Simulation summary

| Compound | Symmetry | System | Theory | Volume [Å³ per atom] | measured |
|---|---|---|---|---|---|
| CuAu-ordered GaAlN2 | P-4m2 | +1.5% biaxial strain in the (110) plane | GGA-PBEsol | 11.1 | - |
| Sr3Hf3Al16 | No. 12 | (001)-plane biaxial strain: -3% | GGA-PBE | 20.3 | - |
| Co3Pd5Ni2 | P3m1 | - | SevenNet-0 (machine-learned potential) | 13.4 | - |
| FeCoPt | No. 107 | - | GGA-PBEsol | 12.4 | - |
| cubic diamond (C) | - | (111)-plane biaxial strain: +1% | PET-OMat-S (machine-learned potential) | 5.8 | unstrained C (Fd-3m): volume 5.67 Å³/atom (diffraction) |
| Ga4PN3 | No. 215 | (111)-plane biaxial strain: -1% | PET-OMAD-S (machine-learned potential) | 13.1 | - |
| MgSnO3 | No. 221 | - | GGA-PBE | 13.0 | - |
| CsTiICl2 | No. 123 | - | PET-OMat-S (machine-learned potential) | 31.7 | - |